Rb2NpBr2Cl4 (I4/mmm) | r2SCAN+rVV10 | calculated lowest direct bandgap 1.87 eV | calculated electronic band gap E<sub>g</sub> with SOC included 1.65 eV
monoclinic Cl<sub>2</sub>H<sub>6</sub>MnN<sub>2</sub> (C2/m) | HSE06 hybrid DFT | calculated lowest direct bandgap 5.03 eV
monoclinic C<sub>3</sub>H<sub>12</sub>BiCl<sub>3</sub>N<sub>6</sub>S<sub>3</sub> (Cc) | r2SCAN+rVV10 | calculated lowest direct bandgap 3.47 eV | calculated electronic band gap E<sub>g</sub> with SOC included 2.66 eV
trigonal GaKO<sub>8</sub>W<sub>2</sub> (P-3m1) | HSE06 hybrid DFT | calculated lowest direct bandgap 6.29 eV | calculated electronic band gap E<sub>g</sub> with SOC included 6.27 eV | calculated minimum direct band gap with spin-orbit coupling 6.27 eV
monoclinic BrCl<sub>2</sub>LiSr (P2<sub>1</sub>/m) | HSE06 hybrid DFT | calculated lowest direct bandgap 6.54 eV | calculated electronic band gap E<sub>g</sub> with SOC included 6.37 eV
triclinic C18H18AuN6NaO2S6 (P-1) | r2SCAN+rVV10 | calculated lowest direct bandgap 1.54 eV | calculated electronic band gap E<sub>g</sub> with SOC included 1.56 eV
rhombohedral I<sub>6</sub>InNa<sub>2</sub>Pu (R3) | HSE06 hybrid DFT | calculated lowest direct bandgap 2.11 eV
Cs3Ge2I4Cl3 (Imm2) | r2SCAN+rVV10 | calculated lowest direct bandgap 1.01 eV | calculated electronic band gap E<sub>g</sub> with SOC included 0.97 eV
orthorhombic BH<sub>7</sub>LiN (Pnma) | r2SCAN+rVV10 | calculated lowest direct bandgap 6.28 eV
monoclinic Hg<sub>3</sub>Se<sub>4</sub>Tl<sub>2</sub> (C2/c) | HSE06 hybrid DFT | calculated lowest direct bandgap 1.91 eV | calculated electronic band gap E<sub>g</sub> with SOC included 1.75 eV | calculated minimum direct band gap with spin-orbit coupling 1.86 eV [experiment: optical gap = 1.57 eV (at an unstated temperature)]
Cs2Ag2MnCl6 (C2/m) | HSE06 hybrid DFT | calculated lowest direct bandgap 3.56 eV
monoclinic Bi<sub>2</sub>NpRb<sub>3</sub>Se<sub>6</sub> (C2/m) | HSE06 hybrid DFT | calculated lowest direct bandgap 2.16 eV
Sr3Mn2Cu2P4 (P-3m1) | HSE06 hybrid DFT | calculated lowest direct bandgap 1.51 eV
rhombohedral AtBiRa<sub>2</sub> (R-3m) | HSE06 hybrid DFT | calculated lowest direct bandgap 1.16 eV | calculated electronic band gap E<sub>g</sub> with SOC included 0.60 eV | calculated minimum direct band gap with spin-orbit coupling 0.60 eV
monoclinic NpS<sub>4</sub>SrTl<sub>2</sub> (P2/m) | HSE06 hybrid DFT | calculated lowest direct bandgap 1.93 eV
trigonal F<sub>6</sub>GaLiPb (P312) | r2SCAN meta-GGA | calculated lowest direct bandgap 5.73 eV | calculated electronic band gap E<sub>g</sub> with SOC included 4.87 eV